Within HSE06, the V_Pt⁰ defect in CaCl2-type PtO2 (24-atom supercell) (remark: doubtful) is found to have a computed largest eigenvalue gap in the neighborhood of the Fermi level of 0.346 eV and a computed HOMO-LUMO gap of 0.346 eV. Experimentally, PtO2 (P-3m1) has a band gap of 1.8 eV (nanostructure, quoted from Jin et al.). Within HSE06, Mg7ZnO8 [Cm] is found to have a computed largest eigenvalue gap in the neighborhood of the Fermi level of 4.628 eV and a computed HOMO-LUMO gap of 4.628 eV. The V_Br⁰ defect in rhombohedral KCaBr3 [R-3] (30-atom supercell) was studied in DD-PBE0, where its computed largest eigenvalue gap in the neighborhood of the Fermi level equals 4.298 eV, its computed HOMO-LUMO gap equals 2.040 eV, its net magnetic moment of the simulation cell (spin only) equals 1 Bohr magnetons and its largest local spin magnetic moment μ_spin equals 0.041 Bohr magnetons. Within HSE06, Se substituting for P in Ba4P2S [I41/amd] (1 in 8) is found to have a computed largest eigenvalue gap in the neighborhood of the Fermi level of 1.514 eV and a computed HOMO-LUMO gap of 0.000 eV. Within HSE06, the Ti_Mg defect in periclase (MgO) (site fraction 1/27) is found to have a computed largest eigenvalue gap in the neighborhood of the Fermi level of 4.520 eV, a computed HOMO-LUMO gap of 1.727 eV, a net magnetic moment of the simulation cell (spin only) of 2 Bohr magnetons and a largest local spin magnetic moment μ_spin of 1.614 Bohr magnetons. In experiments on undoped MgO (Fm-3m), the band gap is 7.7 eV (direct, optical). Within HSE06, Mo substituting for Ga in hexagonal InGaO3 [P63/mmc] (1 in 6) (remark: doubtful: the moment doesn't fit the electron count, so bands are partly filled on this k-mesh) is found to have a computed largest eigenvalue gap in the neighborhood of the Fermi level of 1.689 eV, a computed HOMO-LUMO gap of 0.000 eV, a net magnetic moment of the simulation cell (spin only) of 2.5 Bohr magnetons and a largest local spin magnetic moment μ_spin of 2.041 Bohr magnetons. Measurements on undoped InGaO3 (β-Ga2O3 type, C2/m) find a band gap of 3.3 eV (approximate). Within r2SCAN+rVV10, the Bi_Ge defect in orthorhombic GeF2 [P2_12_12_1] (site fraction 1/8) is found to have a computed largest eigenvalue gap in the neighborhood of the Fermi level of 1.938 eV and a computed HOMO-LUMO gap of 1.317 eV. Within PBEsol, In substituting for B in w-BN [P63mc] (1 in 36) (remark: doubtful: the cell isn't fully relaxed) is found to have a computed largest eigenvalue gap in the neighborhood of the Fermi level of 4.765 eV and a computed HOMO-LUMO gap of 4.765 eV. When undoped BN (hexagonal, P63/mmc) is measured, the band gap is 5.96 eV (quasi-direct). Within r2SCAN+rVV10, the I_Te defect (site 1 of 3) in rhombohedral Zn7S4Te3 [R3m] (site fraction 1/9) (remark: doubtful) is found to have a computed largest eigenvalue gap in the neighborhood of the Fermi level of 0.738 eV. The In_Si defect in orthorhombic ZnSiO3 [Pnma] (12.5% In doping) was studied in WC, where its computed largest eigenvalue gap in the neighborhood of the Fermi level equals 3.518 eV and its computed HOMO-LUMO gap equals 0.000 eV. The Si_Al defect (site 1 of 3) in rhombohedral Al7NAs6 [R3] (site fraction 1/21) was studied in PBEsol, where its computed largest eigenvalue gap in the neighborhood of the Fermi level equals 1.122 eV and its computed HOMO-LUMO gap equals 0.000 eV. Within HSE06, I substituting for Te in Ag2ZnSnS3Te [P1] (1 in 5) is found to have a computed largest eigenvalue gap in the neighborhood of the Fermi level of 0.405 eV, a computed HOMO-LUMO gap of 0.405 eV and a largest local spin magnetic moment μ_spin of 0.185 Bohr magnetons. kesterite-type Cu2ZnSnS4 was studied in HSE06, where its computed largest eigenvalue gap in the neighborhood of the Fermi level equals 1.348 eV and its computed HOMO-LUMO gap equals 1.348 eV. Sb substituting for Se (site 3 of 3) in Zn8Se3Te5 [P3m1] (1 in 9) was studied in LDA (remark: doubtful), where its computed largest eigenvalue gap in the neighborhood of the Fermi level equals 0.338 eV. Within LDA, the V_Se⁰ defect (site 2 of 4) in monoclinic PbCd5S2Se4 [Cm] (36-atom supercell) is found to have a computed largest eigenvalue gap in the neighborhood of the Fermi level of 0.733 eV and a computed HOMO-LUMO gap of 0.733 eV. Within HSE06, the O_F defect in trigonal RuAgF6 [P-31c] (8.33% O doping) (remark: doubtful) is found to have a computed largest eigenvalue gap in the neighborhood of the Fermi level of 1.951 eV. rhombohedral HfGe4SiN8 [R3m] was studied in HSE06, where its computed largest eigenvalue gap in the neighborhood of the Fermi level equals 2.738 eV and its computed HOMO-LUMO gap equals 2.738 eV. Within TM, tetragonal In2GaAlAs4 [I-42m] is found to have a computed largest eigenvalue gap in the neighborhood of the Fermi level of 0.595 eV and a computed HOMO-LUMO gap of 0.595 eV. Within DD-PBE0, the V_Al⁰ defect in rhombohedral CrAlF6 [R-3] (32-atom supercell) (remark: doubtful) is found to have a computed largest eigenvalue gap in the neighborhood of the Fermi level of 5.783 eV, a computed HOMO-LUMO gap of 5.783 eV, a net magnetic moment of the simulation cell (spin only) of 3 Bohr magnetons and a largest local spin magnetic moment μ_spin of 2.871 Bohr magnetons. The As_Te defect in trigonal SbTeBr [P3m1] (site fraction 1/9) was studied in HSE06+D3(BJ), where its computed largest eigenvalue gap in the neighborhood of the Fermi level equals 1.133 eV and its computed HOMO-LUMO gap equals 0.000 eV. Na substituting for K in KAcCl4 [P4/mmm] (25% Na) was studied in HSE06, where its computed largest eigenvalue gap in the neighborhood of the Fermi level equals 5.820 eV and its computed HOMO-LUMO gap equals 5.820 eV. A neutral Sr vacancy (site 2 of 2) in Sr3Al2MoO9 [P-3m1] (45-atom cell) was studied in HSE06, where its computed largest eigenvalue gap in the neighborhood of the Fermi level equals 2.124 eV, its computed HOMO-LUMO gap equals 0.565 eV, its net magnetic moment of the simulation cell (spin only) equals 2 Bohr magnetons and its largest local spin magnetic moment μ_spin equals 0.440 Bohr magnetons. Within r2SCAN+rVV10, a neutral Cd-on-Pb antisite in PbCdOCl2 [P21/c] (40-atom cell) is found to have a computed largest eigenvalue gap in the neighborhood of the Fermi level of 3.217 eV and a computed HOMO-LUMO gap of 3.217 eV. The Hg_Al defect in monoclinic CaAlTaO5 [C2/c] (site fraction 1/4) was studied in PBEsol, where its computed largest eigenvalue gap in the neighborhood of the Fermi level equals 2.860 eV and its computed HOMO-LUMO gap equals 0.143 eV.